* HfSnO4 (space group Cmmm): PBE0 theoretical lowest direct bandgap 4.90 eV, theoretical density 8.11 g/cm^3, energy above the lowest-energy combination of other phases 23 meV per atom
* CuGeAsS (space group R3m): HSE06 theoretical lowest direct bandgap 0.34 eV, theoretical density 4.97 g/cm^3, energy above the lowest-energy combination of other phases -32 meV per atom
* Li2SnTeO6 (space group Pnn2): HSE06 theoretical lowest direct bandgap 4.32 eV, theoretical E_gap with SO coupling 4.32 eV, theoretical density 5.43 g/cm^3, energy above the lowest-energy combination of other phases -8 meV per atom; vs expt.: band gap = 4.0 eV
* SnH6S2Cl6 (space group P321): HSE06 theoretical lowest direct bandgap 4.23 eV
* BeCdGe2P4 (space group I-4): HSE06 theoretical lowest direct bandgap 2.01 eV, theoretical E_gap with SO coupling 1.68 eV, theoretical density 4.08 g/cm^3, energy above the lowest-energy combination of other phases 46 meV per atom
* Al2BiP (space group I-42d): HSE06+D3 theoretical lowest direct bandgap 1.41 eV, theoretical E_gap with SO coupling 1.12 eV, theoretical density 4.99 g/cm^3, energy above the lowest-energy combination of other phases 83 meV per atom
* ZnBeTe2 (space group P-4m2): HSE06 theoretical lowest direct bandgap 2.79 eV
* Cu2MgSiS4 (space group Pmn21): r2SCAN+rVV10 theoretical lowest direct bandgap 2.23 eV; vs expt.: band gap = 3.2 eV (orthorhombic)
* Ag3NSeO3 (space group R3c): HSE06 theoretical lowest direct bandgap 2.23 eV, theoretical E_gap with SO coupling 2.03 eV, theoretical density 6.14 g/cm^3, energy above the lowest-energy combination of other phases 334 meV per atom
* BaZnOS (space group Cmcm): HSE06 theoretical lowest direct bandgap 3.69 eV, theoretical E_gap with SO coupling 3.40 eV; vs expt.: band gap = 3.9 eV (powder, diffuse reflectance)
* CaCd2As2 (space group P-3m1): HSE06 theoretical lowest direct bandgap 0.97 eV
* SbSiTe3 (space group R-3): HSE06 theoretical lowest direct bandgap 0.92 eV; vs expt.: band gap = 0.6 eV (powder, optical absorption edge)
* SrSbF5 (space group Pbcm): HSE06 theoretical lowest direct bandgap 6.33 eV, theoretical E_gap with SO coupling 6.13 eV
* rock-salt MgSe: HSE06 theoretical lowest direct bandgap 3.52 eV; vs expt.: MgSe (zincblende, F-43m): band gap = 4.0 eV
* HgP2 (space group P63/mmc): HSE06 theoretical lowest direct bandgap 0.58 eV
* AlGe2As (space group I-42d): r2SCAN+rVV10 theoretical lowest direct bandgap 0.80 eV